First-principles data

[HSE06 hybrid DFT] potassium metatitanate (Cmcm), Sr at the K position, site fraction 1/12: theoretical widest gap near the Fermi level = 3.709 eV, theoretical gap between filled and empty levels = 1.611 eV, net spin moment of the cell = 1 μB, largest spin moment on one atom = 0.578 μB
[r2SCAN meta-GGA] SrMgAgAl2 (Imm2): lattice constant a = 4.423 Å, lattice constant b = 4.557 Å, lattice constant c = 11.60 Å, density = 3.890 g/cm³, mean distance to the nearest neighbour = 2.822 Å, shortest distance between two atoms = 2.617 Å
[PET-OMat-S (machine-learned potential)] KCaAs (P4/nmm), neutral K vacancy, 24-atom supercell, elemental reference states: defect formation energy = 1.42 eV
[HSE06 hybrid DFT] La5Ag2Zn (I4/mcm), neutral La vacancy (14-fold site), 32-atom cell, from the pure elements (remark: doubtful: it includes the strain energy of another functional's geometry): defect formation energy = 1.26 eV
[r2SCAN+D3(BJ)] NbMoSe3Te (Imm2): lattice constant a = 3.438 Å, lattice constant b = 26.46 Å, lattice constant c = 5.952 Å, density = 6.789 g/cm³, mean distance to the nearest neighbour = 2.591 Å, mean distance from Nb to its 6 nearest neighbours = 2.592 Å
[HSE06 hybrid DFT] (100) La3AlO surface (Cmcm), 3.8 Å thick film: theoretical band gap = 0.00 eV
[PET-OMat-S (machine-learned potential)] Ca4Ag3AuPb8 (I-42m): bulk modulus = 39 GPa
[HSE06 hybrid DFT] (110) monoclinic hafnium(IV) oxide surface (P21/c), 7.2 Å thick film: theoretical smallest direct gap = 5.405 eV; vs experiment: bulk HfO2 (monoclinic, P21/c): smallest direct gap = 5.61 eV (powder, 300 K, diffuse reflectance)
[DFT (PBEsol)] Ta2PtGe2 (C2/m): energy of formation = -0.32 eV/atom
[MVS] Y3PTe2, film with its surfaces parallel to the (10-10) planes, approximately 11 Å thick, indexed in the unit cell of the ordered structure: work function = 3.44 eV
[r2SCAN meta-GGA] TaTiW2Mo2 (I4/mmm): volume = 16.0 Å³/atom
[HSE06 hybrid DFT] (101) AuGaSe2 surface (P42/m), 8.8 Å thick film: theoretical smallest direct gap = 3.036 eV
[optB88-vdW] Mn2Au3Al (P4mm), Pt at the Au position (next to 4 Al, 1 Au and 5 Mn), site fraction 1/12: density of states within about 0.4 eV of the Fermi level = 0.570 states/eV per atom, spin polarisation near the Fermi level = -43.73 %, net spin moment of the cell = 32.32 μB, largest spin moment on one atom = 3.847 μB
[DFT (PBEsol)] PtAuGa2 (P-3m1), Pd at the Au position, site fraction 1/9: density of states within about 0.4 eV of the Fermi level = 0.346 states/eV per atom
[RPA@PBEsol] FeCo3 (Pm-3m) (remark: doubtful: it includes the strain energy of another functional's geometry): energy of mixing from Fe and Co in the Fm-3m structure = -39.64 meV/atom
[WC+SOC] Ca2ScAg3 (P4/mmm), Pd at the Ag position (13-fold site), 16.7% Pd substitution (remark: doubtful: the k-mesh, or the interpolation on it, may be too coarse): density of states within about 0.4 eV of the Fermi level = 0.667 states/eV per atom
[r2SCAN meta-GGA] europium stannate pyrochlore: density of states within about 0.4 eV of the Fermi level = 0.189 states/eV per atom, spin polarisation near the Fermi level = 98.67 %, largest spin moment on one atom = 5.904 μB
[HSE06 hybrid DFT] (110) BaSrPdAg surface (F-43m), 16.2 Å thick film (remark: doubtful: it includes the strain energy of another functional's geometry): surface energy = 0.42 J/m2
[DFT (PBEsol)] MgZrRhIn (F-43m): bulk modulus = 127 GPa
[HSE12s] (100) CaMg5Cu2 surface (Immm), 10.2 Å thick film: theoretical band gap = 0.00 eV
[DFT-LDA] YBiO4 (P2/c): mean electron mass = 0.34 m_e
[DFT (PBEsol)] Ti2Pd2Ni2InAl (P-4m2), Li substituting for Pd, 1 in 8: substitution energy = 1.04 eV
[DFT (PBEsol)] TaNbMo2 (P4/mmm), Hf at the Ta position, site fraction 1/8: density of states within about 0.4 eV of the Fermi level = 0.717 states/eV per atom
[OFR2] Ru2CoNi2Al5 (P4mm), neutral Ni vacancy (14-fold site), 40-atom cell, from the pure elements (remark: doubtful: it includes the strain energy of another functional's geometry): defect formation energy = 1.52 eV